First-principles data

Ba$_{3}$Ti$_{2}$S$_{7}$ (space group I4/mmm) was studied in r²SCAN (remark: has imaginary modes), where its most negative phonon frequency equals -100 cm⁻¹.
Within r2SCAN + spin-orbit coupling, positive charge carriers (holes) in KLiPO$_{3}$F·H$_{2}$O (space group P2$_{1}$/c) (remark: The holes are so heavy that they may hop rather than move in bands, which the calculation assumes) is found to have a S (600 K, doping 1e+18 cm⁻³) of 804 μV K⁻¹, a S (600 K, doping 1e+19 cm⁻³) of 605 μV K⁻¹, a S (600 K, doping 1e+20 cm⁻³) of 407 μV K⁻¹ and a S (600 K, doping 1e+21 cm⁻³) of 204 μV K⁻¹.
Li$_{2}$PdO$_{2}$ (space group Immm) (at 600 K) was studied in r²SCAN, where its median group velocity of heat-carrying phonons along the direction of highest thermal conductivity equals 3.5 km s⁻¹ and its median lifetime of heat-carrying phonons along the direction of highest thermal conductivity equals 2.9 ps.
ordered ZnTe$_{0.5}$S$_{0.5}$ (space group Cm) was studied in r²SCAN (remark: signs depend on the cell's orientation), where its piezoelectric constant e$_{31}$ equals 0.02 C/m², its piezoelectric constant e$_{32}$ equals 0.07 C/m², its piezoelectric constant e$_{33}$ equals 0.02 C/m² and its piezoelectric constant e$_{35}$ equals 0.02 C/m².
Experimentally, B (R-3m) has a highest zone-centre phonon of 1185 cm⁻¹ (single crystal, Raman). γ-orthorhombic elemental boron was studied in r²SCAN (remark: without LO-TO splitting), where its highest Γ-point phonon frequency equals 1183 cm⁻¹.
Within r²SCAN, taaffeite (Mg$_{3}$BeAl$_{8}$O$_{16}$) (remark: signs depend on the cell's orientation) is found to have a piezoelectric strain constant d15 of -0.2 pC/N, a piezoelectric strain constant d31 of 0.1 pC/N and a piezoelectric strain constant d33 of -0.1 pC/N.
Within r2SCAN + spin-orbit coupling, tantalum triselenide (space group P2$_{1}$/m) (remark: The undoped crystal's own electrons and holes change the coefficient by 10 μV/K or more up to 10²⁰ per cm³ at 300 K, up to 10²¹ at 600 K and up to 10²¹ at 900 K, and the second set's often at heavier doping and lower temperature too. Those values hang on the overlap, and on giving electrons and holes the same relaxation time. r2SCAN can close a real gap. HSE06 gives these bands no gap) is found to have a relaxation-time-normalized electrical conductivity of the undoped crystal at 300 K of 13 ×10¹⁸ per Ω m s, a relaxation-time-normalized electrical conductivity of the undoped crystal at 600 K of 17 ×10¹⁸ per Ω m s and a relaxation-time-normalized electrical conductivity of the undoped crystal at 900 K of 19 ×10¹⁸ per Ω m s.
η-Ta2N3 (space group Pnma) was studied in HSE06 + spin-orbit coupling, where its intrinsic carrier concentration at 300 K equals 7e+21 cm⁻³, its intrinsic carrier concentration at 600 K equals 6.9e+21 cm⁻³ and its intrinsic carrier concentration at 900 K equals 6.9e+21 cm⁻³.